r2SCAN meta-GGA gives Mg₂Zn₂SSe₃ [R3m, no. 160] (lattice parameters set to Cd₂Zn₂SSe₃ values) a mean distance to the nearest neighbour of 2.510 Å and a mean distance from the Mg site to its 4 nearest neighbours of 2.565 Å. MACE-MPA-0 (machine-learned potential) predicts that Y3MnAl3Sn2 [P-62m] has a formation energy of -0.52 eV/atom. HSEsol predicts that rocksalt nickel monoxide (collinear AFM, moments changing sign from one (111) plane to the next) has a largest spin moment on one atom of 1.655 μB. In experiments on NiO (Fm-3m), the ordered moment is 1.94 μB (for Ni, at 2 K, by neutron diffraction, on a powder). PET-OMat-S (machine-learned potential) predicts that Y₂ZnN [Cmcm, no. 63] has a shear modulus (Hill average) of 41.39 GPa, a Young's modulus (Hill average) of 106.3 GPa, a Poisson's ratio (Hill average) of 0.284, a longitudinal speed of sound in a polycrystal of 4.943 km/s, a transverse speed of sound in a polycrystal of 2.714 km/s and an elastic Debye temperature of 337.6 K. SevenNet-l3i5 (machine-learned potential) gives Al9Tl3N2 [P-3m1] (remark: without LO-TO splitting) a highest zone-center phonon frequency of 764 cm-1. LDA (VWN) predicts that Ni₄PtAl₅ [P4/mmm, no. 123] has a density of states within about 0.2 eV of the Fermi level of 0.401 states/eV per atom. DFT (PBEsol) predicts that Zr₂RuNiBi₂ [I4̄2d, no. 122] has a formation energy of -0.48 eV/atom. DFT (PBEsol) predicts that Fe5B2Si [I4/mcm] (+2.4% uniaxial strain along [100]) has a net magnetic moment of 0.97 μB/atom. Measurements on unstrained Fe5B2Si (tetragonal Cr5B3 type, I4/mcm) find a saturation moment per atom of 1.133 μB (ceramic, 5 K, SQUID magnetometry). AM05 gives W₂CrMn [Fm3̄m, no. 225] a density of states within about 0.2 eV of the Fermi level of 0.842 states/eV per atom, a mean Fermi velocity of 3.223 10⁵ m/s, a shear modulus (Hill average) of 130.3 GPa, a Young's modulus (Hill average) of 343.2 GPa, an elastic constant C11 of 499.6 GPa and an elastic constant C12 of 219.1 GPa. DFT (PBEsol) gives SrCaAl₂O₅ [Cm, no. 8] (remark: doubtful) a hole mass (harmonic mean over directions) of 1.349 m_e. GAM gives La₅PSb₄ [I4/mmm, no. 139] (biaxially strained by +2.4% in the (001) plane) a volume of 36.6 Å³/atom. HSE06 hybrid DFT predicts that CaPdGa [P21/c] (+3% biaxial strain in the (100) plane, other dimensions held) has a density of states within about 0.4 eV of the Fermi level of 0.316 states/eV per atom. r²SCAN-L gives Sc₁₀Sb₃P₅Te₂ [Amm2, no. 38] a density of states within about 0.4 eV of the Fermi level of 0.276 states/eV per atom. MS-PBEl gives Sr6TaO8 [Fm-3m] a volume of 18.2 Å³/atom. r2SCAN meta-GGA predicts that RbLi₂BiCl₆ [R3̄, no. 148] has a shear modulus (Hill average) of 7.77 GPa, a Young's modulus (Hill average) of 20.02 GPa, an elastic constant C11 of 33.57 GPa, an elastic constant C12 of 11.11 GPa and an elastic constant C13 of 8.06 GPa. rMS-RPBEl gives PdNi2 [P-3m1] a density of states within about 0.2 eV of the Fermi level of 1.203 states/eV per atom, a mean Fermi velocity of 3.118 10⁵ m/s, a spin polarisation near the Fermi level of -71.41 % and a largest spin moment on one atom of 0.830 μB. HSE06+D3 predicts that Ga₂Te₂S₃ [C2/m, no. 12] has a calculated band gap of 1.22 eV. HSE06 hybrid DFT gives Sn₂HgZnS₄ [R3m, no. 160] a calculated smallest direct gap of 1.452 eV. MACE-MPA-0 (machine-learned potential) predicts that SnGe₁₁Si₂ [R3m, no. 160] has a shear modulus (Hill average) of 37.24 GPa, a Young's modulus (Hill average) of 94.98 GPa, an elastic constant C11 of 125.6 GPa, an elastic constant C12 of 44.81 GPa, an elastic constant C13 of 39.52 GPa and an elastic constant C33 of 135.2 GPa. r2SCAN meta-GGA predicts that PdPtB [P2/m, no. 10] has a density of states within about 0.2 eV of the Fermi level of 0.241 states/eV per atom. r2SCAN meta-GGA predicts that cubic rubidium cadmium trifluoride [Pm3̄m, no. 221] (remark: doubtful) has a hole mass (harmonic mean over directions) of 1.038 m_e. AM05 gives CoNiAl₂ [Fm3̄m, no. 225] a lowest optical phonon at the zone centre (negative if imaginary) of 195.5 cm⁻¹. HSEsol gives W₅Rh [P4/mmm, no. 123] a calculated band gap of 0.00 eV. HSE06+D3 predicts that CH3Cl3Sn [Pnma] has a longest distance from H to its first shell of neighbours of 1.087 Å. DFT (PBEsol) predicts that LuScCu2O2Se2 [P4mm] (-4.5% uniaxial strain along [110], other dimensions held) has an onset of strong absorption (10 per μm) of 2.240 eV, a reflectance at 589 nm of 34.06 %, a refractive index at 589 nm of 3.788, an extinction coefficient at 589 nm of 0.225, a refractive index at 193 nm of 2.401 and an extinction coefficient at 193 nm of 2.261. MACE-MPA-0 (machine-learned potential) predicts that Sc₂TiC₃ [P3̄m1, no. 164] has a volume of 11.9 Å³/atom. HSE06 hybrid DFT predicts that Cu₃Bi [I4/mmm, no. 139] (lattice parameters set to Ni₃Bi values) (remark: doubtful: it relaxed to a cell whose proportions differ from the given one's by over 8%) has a calculated band gap of 0.00 eV. r²SCAN+D3(BJ) predicts that V₃TaS₂Se₄Te₂ [P3m1, no. 156] has a volume of 21.4 Å³/atom. HSE06+D3(BJ) predicts that Ta2ReS4Se2 [P3m1] has a net magnetic moment of 0.22 μB/atom. DFT (PBEsol) gives Ru₄CuRh₃Co₆ [Pm, no. 6] a density of states within about 0.4 eV of the Fermi level of 1.263 states/eV per atom, a spin polarisation near the Fermi level of -24.78 % and a largest spin moment on one atom of 1.836 μB. r2SCAN meta-GGA gives Ta₁₅Ru [Pm3̄m, no. 221] a lattice constant a of 6.575 Å, a density of 16.45 g/cm³ and a mean distance to the nearest neighbour of 2.824 Å. HSE06 hybrid DFT predicts that Sc₂S₂Te [Immm, no. 71] (biaxially strained by +1.5% in the (001) plane) has a lattice constant a of 3.965 Å, a lattice constant b of 5.167 Å, a lattice constant c of 12.49 Å, a density of 3.656 g/cm³, a mean distance to the nearest neighbour of 2.641 Å and a shortest distance from Te to its first shell of neighbours of 2.914 Å.